{"compound": "vacancy-ordered double perovskite Rb₂TeCl₆", "space_group": "Fm3̄m, #225", "method": "PBE", "remark": "without LO-TO splitting", "highest optical phonon frequency at Γ [cm-1]": 276, "measured": "highest zone-centre phonon 300 cm⁻¹ (powder, Raman)"}
{"compound": "Co4 Cr1 Ti1", "space_group": "F4̄3m, #216", "method": "MACE-MPA-0 (machine-learned potential)", "remark": "without LO-TO splitting", "highest optical phonon frequency at Γ [cm-1]": 369}
{"compound": "Ca2 O6 Ru1 Ti1", "space_group": "I4/m, #87", "method": "PBEsol", "remark": "without LO-TO splitting", "highest optical phonon frequency at Γ [cm-1]": 803}
{"compound": "hcp Ni", "space_group": "P63/mmc", "method": "revPBE", "remark": "without LO-TO splitting", "highest optical phonon frequency at Γ [cm-1]": 274}